{"formula": "TaCrC2", "sg": "P-6m2", "case": "at 10 gigapascals", "xc": "DFT-PBE", "lattice constant a [Å]": 3.527, "lattice constant c [Å]": 4.179, "density [g/cm³]": 9.476, "mean distance to the nearest neighbour [Å]": 2.037, "shortest distance from Ta to its first shell of neighbours [Å]": 2.037, "longest distance from Ta to its first shell of neighbours [Å]": 2.089}
{"formula": "Sc2InN3", "sg": "I4/mmm", "xc": "DFT-PBE", "lattice constant a [Å]": 3.236, "lattice constant c [Å]": 13.83, "density [g/cm³]": 5.657, "mean distance to the nearest neighbour [Å]": 2.238, "shortest distance from Sc to its first shell of neighbours [Å]": 2.212, "longest distance from Sc to its first shell of neighbours [Å]": 2.328}
{"formula": "ordered Zr0.5Ti0.5Pb", "sg": "Pmma", "case": "under uniaxial strain of +3% in the [100] direction", "xc": "DFT (LDA)", "lattice constant a [Å]": 8.511, "lattice constant b [Å]": 4.041, "lattice constant c [Å]": 4.998, "density [g/cm³]": 10.69, "mean distance to the nearest neighbour [Å]": 2.936, "shortest distance from Ti to its first shell of neighbours [Å]": 2.936}
{"formula": "ordered CdS0.2Se0.8", "sg": "R3m", "xc": "DFT-PBEsol", "lattice constant a [Å]": 4.269, "lattice constant c [Å]": 52.32, "density [g/cm³]": 5.490, "mean distance to the nearest neighbour [Å]": 2.602, "shortest distance from S to its first shell of neighbours [Å]": 2.528, "longest distance from S to its first shell of neighbours [Å]": 2.571}
{"formula": "Co3NiSi4", "sg": "R3", "xc": "DFT-PBE", "lattice constant a [Å]": 6.277, "lattice constant c [Å]": 7.727, "density [g/cm³]": 6.572, "mean distance to the nearest neighbour [Å]": 2.325, "shortest distance from Ni to its first shell of neighbours [Å]": 2.350, "longest distance from Ni to its first shell of neighbours [Å]": 2.735}
{"formula": "Cr2Te2O9", "sg": "Fdd2", "xc": "PBE+U", "lattice constant a [Å]": 6.845, "lattice constant b [Å]": 28.59, "lattice constant c [Å]": 7.256}
{"formula": "ordered Hf0.2Ti0.8N", "sg": "R-3m", "case": "under uniaxial strain of +0.75% in the [11-20] direction", "xc": "DFT-PBE", "lattice constant a [Å]": 3.059, "lattice constant c [Å]": 37.15, "density [g/cm³]": 7.248, "mean distance to the nearest neighbour [Å]": 2.146, "shortest distance from N to its first shell of neighbours [Å]": 2.131, "longest distance from N to its first shell of neighbours [Å]": 2.222}
{"formula": "wurtzite magnesium telluride", "sg": "P63mc", "xc": "DFT-PBE", "lattice constant a [Å]": 4.607, "lattice constant c [Å]": 7.499, "density [g/cm³]": 3.660, "mean distance to the nearest neighbour [Å]": 2.817, "shortest distance from Mg to its first shell of neighbours [Å]": 2.817, "longest distance from Mg to its first shell of neighbours [Å]": 2.822, "lab value": "a = 4.54, c = 7.39 Å (wurtzite, 298 K), density 3.86 g/cm³ (hexagonal)"}
{"formula": "δ′-dititanium nitride", "case": "+1.5% (001) biaxial strain", "xc": "DFT-PBE", "lattice constant a [Å]": 4.211, "lattice constant c [Å]": 8.792, "density [g/cm³]": 4.676, "mean distance to the nearest neighbour [Å]": 2.040, "shortest distance from Ti to its first shell of neighbours [Å]": 2.040, "longest distance from Ti to its first shell of neighbours [Å]": 2.111, "lab value": "unstrained Ti2N (P42/mnm): density 4.91 g/cm³ (X-ray density); unstrained Ti2N (tetragonal ordered, I41/amd): a = 4.226, c = 8.452 Å (annealed at 800 K)"}
{"formula": "CoNiAl2", "sg": "P2/m", "case": "+1.5% (010) biaxial strain", "xc": "DFT-PBEsol", "lattice constant a [Å]": 4.229, "lattice constant b [Å]": 2.662, "lattice constant c [Å]": 4.728, "density [g/cm³]": 5.769, "mean distance to the nearest neighbour [Å]": 2.499, "shortest distance from Al to its first shell of neighbours [Å]": 2.499}
{"formula": "scandium aluminate", "sg": "R3c", "case": "-1.6% (0001) biaxial strain", "xc": "DFT (LDA)", "lattice constant a [Å]": 4.945, "lattice constant c [Å]": 13.20, "density [g/cm³]": 4.277, "mean distance to the nearest neighbour [Å]": 1.881, "shortest distance from O to its first shell of neighbours [Å]": 1.846, "longest distance from O to its first shell of neighbours [Å]": 2.159, "lab value": "unstrained ScAlO3 (perovskite, Pnma): density 4.28 g/cm³"}
{"formula": "ordered Co2Ge0.5Si0.5", "sg": "P-6m2", "case": "at 2.5 gigapascals", "xc": "DFT-PBEsol", "lattice constant a [Å]": 3.897, "lattice constant c [Å]": 4.876, "density [g/cm³]": 8.712, "mean distance to the nearest neighbour [Å]": 2.299, "mean distance from the Co site to its first shell of neighbours [Å]": 2.503}
{"formula": "ordered In0.75Ga0.25P", "sg": "P-43m", "case": "+2.4% (111) biaxial strain", "xc": "DFT-PBE", "lattice constant a [Å]": 5.915, "density [g/cm³]": 4.322, "mean distance to the nearest neighbour [Å]": 2.495, "shortest distance from In to its first shell of neighbours [Å]": 2.574, "longest distance from In to its first shell of neighbours [Å]": 2.609, "strain normal to the (111) plane [%]": -1.215}
{"formula": "gamma-magnesium orthosilicate", "xc": "DFT-PBEsol", "lattice constant a [Å]": 8.077, "density [g/cm³]": 3.547, "mean distance to the nearest neighbour [Å]": 1.785, "shortest distance from Mg to its first shell of neighbours [Å]": 2.064, "longest distance from Mg to its first shell of neighbours [Å]": 2.064, "lab value": "a = 8.065 Å (powder X-ray diffraction), density 3.563 g/cm³ (ringwoodite)"}
{"formula": "GaAl2As3", "sg": "Imm2", "case": "at 6 gigapascals", "xc": "DFT-PBEsol", "lattice constant a [Å]": 3.921, "lattice constant b [Å]": 11.76, "lattice constant c [Å]": 5.538, "density [g/cm³]": 4.534, "mean distance to the nearest neighbour [Å]": 2.398, "shortest distance from As to its first shell of neighbours [Å]": 2.396}
{"formula": "ZrPt3Se5Te3", "sg": "P3m1", "xc": "PBE+D3(BJ)", "lattice constant a [Å]": 3.864, "lattice constant c [Å]": 21.12, "density [g/cm³]": 8.842, "mean distance to the nearest neighbour [Å]": 2.630, "shortest distance from Se to its first shell of neighbours [Å]": 2.544, "longest distance from Se to its first shell of neighbours [Å]": 2.724}
{"formula": "InBNP", "sg": "P3m1", "case": "-0.8% (0001) biaxial strain", "xc": "DFT-PBEsol", "lattice constant a [Å]": 3.313, "lattice constant c [Å]": 5.691, "density [g/cm³]": 5.237, "mean distance to the nearest neighbour [Å]": 1.810, "shortest distance from B to its first shell of neighbours [Å]": 1.533, "longest distance from B to its first shell of neighbours [Å]": 1.533}
{"formula": "h-boron nitride", "sg": "P63/mmc", "xc": "rev-vdW-DF2", "lattice constant a [Å]": 2.510, "lattice constant c [Å]": 6.548, "density [g/cm³]": 2.307, "mean distance to the nearest neighbour [Å]": 1.449, "shortest distance from B to its first shell of neighbours [Å]": 1.449, "longest distance from B to its first shell of neighbours [Å]": 1.449, "lab value": "a = 2.5, c = 6.7 Å (hexagonal), density 2.25 g/cm³ (graphite-like, crystal specific gravity)"}
{"formula": "IrNi7Si8", "sg": "Cm", "xc": "DFT-PBEsol", "lattice constant a [Å]": 10.36, "lattice constant b [Å]": 6.653, "lattice constant c [Å]": 5.649, "density [g/cm³]": 7.063, "mean distance to the nearest neighbour [Å]": 2.284, "β of the conventional cell [°]": 90.10}
{"formula": "cubic barium zirconate", "sg": "Pm-3m", "case": "at 4 gigapascals", "xc": "DFT-PBEsol", "lattice constant a [Å]": 4.148, "density [g/cm³]": 6.433, "mean distance to the nearest neighbour [Å]": 2.246, "mean distance from the Zr site to its 6 nearest neighbours [Å]": 2.074, "lab value": "BaZrO3 (Pm-3m) at ambient pressure: density 6.26 g/cm³ (pycnometry); BaZrO3 (cubic perovskite, Pm-3m) at ambient pressure: a = 4.191 Å (298 K, X-ray diffraction)"}
{"formula": "TiMo3N4", "sg": "P-6m2", "xc": "DFT-PBEsol", "lattice constant a [Å]": 2.828, "lattice constant c [Å]": 11.23, "density [g/cm³]": 8.359, "mean distance to the nearest neighbour [Å]": 2.131, "shortest distance from Mo to its first shell of neighbours [Å]": 2.119, "longest distance from Mo to its first shell of neighbours [Å]": 2.218}
{"formula": "Ag2InSn", "sg": "P3m1", "case": "-1% (0001) biaxial strain", "xc": "DFT-PBEsol", "lattice constant a [Å]": 3.227, "lattice constant c [Å]": 18.32, "density [g/cm³]": 9.030, "mean distance to the nearest neighbour [Å]": 2.899, "shortest distance from Sn to its first shell of neighbours [Å]": 2.930, "longest distance from Sn to its first shell of neighbours [Å]": 3.227}
{"formula": "Ga4Al2P5As", "sg": "Pmm2", "case": "under uniaxial strain of -1% in the [010] direction", "xc": "DFT-PBEsol", "lattice constant a [Å]": 3.880, "lattice constant b [Å]": 3.841, "lattice constant c [Å]": 16.52, "density [g/cm³]": 3.795, "mean distance to the nearest neighbour [Å]": 2.363, "shortest distance from Ga to its first shell of neighbours [Å]": 2.354}
{"formula": "tetragonal beryllium sulfate", "case": "at 8 gigapascals", "xc": "DFT-PBE", "lattice constant a [Å]": 4.195, "lattice constant c [Å]": 6.956, "density [g/cm³]": 2.851, "mean distance to the nearest neighbour [Å]": 1.499, "shortest distance from S to its first shell of neighbours [Å]": 1.478, "longest distance from S to its first shell of neighbours [Å]": 1.478, "lab value": "BeSO4 (tetragonal, I-4) at ambient pressure: a = 4.493, c = 6.894 Å, density 2.443 g/cm³ (298 K)"}